B1WC gives Pb3SnSe3Te in R3m (-3% biaxial strain in the (0001) plane) (remark: doubtful: the result may owe much to the strain of another method's geometry) a theoretical electronic band gap of 0.19 eV.
PBEsol+D3(BJ) gives tetragonal SrLi2SiTe4 in I-42m a cell volume per atom of 27.2 Å³ per atom.
PBEsol predicts that NaAg3HfSe4 in P-43m has a cell volume per atom of 26.8 Å³ per atom.
MACE-MPA-0 (machine-learned potential) gives HfSn2O6 in Cm a cell volume per atom of 13.5 Å³ per atom.
PBEsol gives tetragonal Sc2ZrCu3 in P4/mmm a DOS within ~0.2 eV of E_F of 0.941 states/eV per atom, a Voigt–Reuss–Hill shear modulus of 35.29 GPa, a Hill Young's modulus E_H of 95.34 GPa, a C11 of 129.6 GPa, a C12 of 97.60 GPa and a C13 of 89.25 GPa.
LDA gives monoclinic Ti2TaW5 in C2/m (ε_biax = +3% in the (001) plane) a DOS within ~0.2 eV of E_F of 0.856 states/eV per atom.
PBEsol gives V3GaN in Cmcm an E_f of -0.79 eV/atom.
r2SCAN predicts that trigonal TaMoSi4C6 in P3m1 has a wavenumber of the lowest-lying optical phonon at the Brillouin zone centre (negative if imaginary) of 54.78 cm^-1.
EAM (force field) gives orthorhombic TaCu2 in Fmmm (remark: doubtful: it relaxed to a cell whose proportions differ from the given one's by over 8%) a cell volume per atom of 13.5 Å³ per atom.
HSE06 gives orthorhombic MoNi5 in Cmmm (pressure: 2 GPa) (remark: without LO-TO splitting) a highest Γ-point phonon frequency of 279 cm^-1.
SCAN+rVV10 predicts that trigonal GeTe2 in P-3m1 (at the lattice parameters of SiTe2) has a DOS within ~0.2 eV of E_F of 0.685 states/eV per atom and a Fermi-surface average of v_F of 5.991 10⁵ m/s.
PBEsol gives rhombohedral Sc2In2GaN5 in R-3m (remark: without LO-TO splitting) a highest Γ-point phonon frequency of 621 cm^-1.
r2SCAN predicts that monoclinic Cs3BS2O in Pm has a mass per unit volume of 2.477 g/cm3, a mean nearest-neighbour distance of 2.298 Å, an a of 12.38 Å, a lattice parameter b of 4.812 Å, a c of 12.56 Å and a conventional unit-cell parameter β of 118.7 °.
PET-OMat-S (machine-learned potential) predicts that monoclinic AuAlSe2 in C2/c has a cell volume per atom of 22.9 Å³ per atom.
PBEsol gives cubic Mg4LaY in F-43m (under biaxial strain of -4.5% in the (110) plane, other dimensions fixed) a wavenumber of the lowest-lying optical phonon at the Brillouin zone centre (negative if imaginary) of 75.70 cm^-1.
PBEsol predicts that MgWO4 in P21/c has a bulk modulus K of 16 GPa. When MgWO4 (wolframite, P2/c) is measured, the bulk modulus is 160 GPa (powder, high-pressure x-ray diffraction).
PET-OMAD-S+D3(BJ) (machine-learned potential) gives monoclinic Hf2ZrTiS8 in Pm a bulk modulus K of 47 GPa.
PET-OMat-S (machine-learned potential) predicts that orthorhombic Y2CuAg in Amm2 has a bulk modulus K of 63 GPa.
HSE06+D3(BJ) gives monoclinic ZrTa3SiGe3Te4 in Cm a DOS within ~0.4 eV of E_F of 0.330 states/eV per atom and an enthalpy of mixing ΔH_mix from the I4mm end members ZrTa3Si4Te4 and ZrTa3Ge4Te4 of 1.359 meV per atom.
SevenNet-0 (machine-learned potential) predicts that tetragonal Mg5InZn in P4/mmm (remark: without LO-TO splitting) has a highest Γ-point phonon frequency of 214 cm^-1.
r2SCAN gives cubic Fr2MoAgCl6 in Fm-3m (at the lattice parameters of Fr2MoAgBr6) a maximum local spin moment of 2.361 μ_B.
CHGNet 0.3.0 (machine-learned potential) predicts that trigonal CdIr2Sn2 in P-3m1 (ε_biax = +1% in the (0001) plane) has a cell volume per atom of 20.4 Å³ per atom.
r2SCAN predicts that Ti3NbPd8 in C2/m (remark: doubtful: this method may have relaxed the cell to another structure than the given one) has an E_f of -0.60 eV/atom.
PBEsol predicts that tetragonal CuGa3P2Te2 in P-4m2 has a Voigt–Reuss–Hill shear modulus of 35.60 GPa, a Hill Young's modulus E_H of 91.17 GPa, a C11 of 124.5 GPa, a C12 of 30.01 GPa and a C13 of 52.67 GPa.
GFN1-xTB (tight binding) gives monoclinic AlB3P4 in Cm (under biaxial strain of +1.6% in the (010) plane, other dimensions fixed) a theoretical E_g^dir of 0.326 eV.
OFR2 gives tetragonal Mg2Zr2Al in I4/mmm a cell volume per atom of 20.7 Å³ per atom.
HSE06 predicts that tetragonal LiFeCl4 in I-4 (remark: doubtful: it relaxed to a cell whose proportions differ from the given one's by over 8%) has a total magnetic moment per atom of 0.83 μB/atom.
r2SCAN predicts that rutile SnO2 in P42/mnm (-2.4% biaxial strain in the (100) plane) has a theoretical electronic band gap of 2.09 eV. As measured, unstrained SnO2 (tetragonal, P42/mnm) has a band gap of 3.6 eV.
HISS gives CsKH2S2 in Pm (-2% biaxial strain in the (100) plane) a theoretical electronic band gap of 4.66 eV.
r2SCAN gives CaCu4P2 in R-3m (+0.5% biaxial strain in the (0001) plane) an a of 4.013 Å, a c of 22.30 Å, a mass per unit volume of 5.705 g/cm3, a mean nearest-neighbour distance of 2.429 Å, a minimum first-shell distance around P of 2.336 Å and a d_max from P to its first coordination shell of 2.338 Å.
HSE06 gives rhombohedral LaNi in R-3m a cell volume per atom of 26.4 Å³ per atom.
r2SCAN gives monoclinic Rb2BiSbO4 in C2 (remark: without LO-TO splitting) a highest Γ-point phonon frequency of 611 cm^-1.